Simulation summary

Formula, Space group, Case, observed, Theory, Remark, Result
rutile hafnia, P42/mnm, -, "HfO2 (phase not stated): electronic permittivity = 4 (refractive index squared), refractive index = 1.95 (infrared)", DFT-PBEsol, -, lowest zone-centre optic mode frequency (negative when imaginary) 96.41 cm⁻¹; one-third of the trace of the high-frequency dielectric tensor 4.723; polarization-averaged long-wavelength refractive index 2.173; birefringence (ne − no) 0.134
Mn2FeVO6, P4/mmm, -, -, DFT-PBEsol, -, average volume per atom 10 Å3/atom
MgCdZn2S4, P3m1, +1.5% biaxial strain in the (0001) plane, -, CHGNet 0.3.0 (machine-learned potential), -, average volume per atom 23 Å3/atom
NaGaSTe, R3m, -, -, DFT-PBEsol, -, conduction-band effective mass 0.12 m₀
Hf3ZrO8, P1, +1.5% biaxial strain in the (001) plane, -, GW (G₀W₀@PBE), -, calculated bandgap 5.6 eV
manganese tetraboride, Immm, spins ferromagnetic, MnB4 (C2/m): volume = 7.33 Å³/atom (diffraction), DFT-r2SCAN, -, average volume per atom 7 Å3/atom
W2MoO9, Cmmm, +1.5% biaxial strain in the (001) plane, -, PET-OMat-S (machine-learned potential), -, ΔE vs. the undeformed cell 9.028 meV per atom; mean in-plane normal stress in the tension-positive convention 6.047 GPa
SbB2N3, Fmm2, -, -, rev-vdW-DF2, -, volumetric mass density 4.543 g/cm³; average nearest-neighbor distance ⟨dNN⟩ 1.561 angstrom; unit-cell parameter a 6.133 angstrom; b-axis length 8.758 angstrom; unit-cell edge length c 5.047 angstrom; mean bond length between the Sb site and its 3 nearest neighbours 2.176 angstrom
nickel germanide, Pm-3m, -, NiGe (Pnma): volume = 13.40 Å³/atom (diffraction), DFT-r2SCAN, -, average volume per atom 13 Å3/atom
double perovskite strontium magnesium tungstate, I4/m, +0.8% uniaxial strain along [001], -, DFT-PBEsol, doubtful, mh* (harmonic average over directions) 2.005 m₀
GaAl2BN4, Cm, -, -, PBE+D3(BJ), -, average volume per atom 9 Å3/atom
TaH2, Fm-3m, -, -, WC, -, "near-Fermi-level density of states (DOS, window half-width ≈ 0.2 eV) 0.359 states/eV per atom; Fermi-surface average of vF 5.455 10⁵ m/s"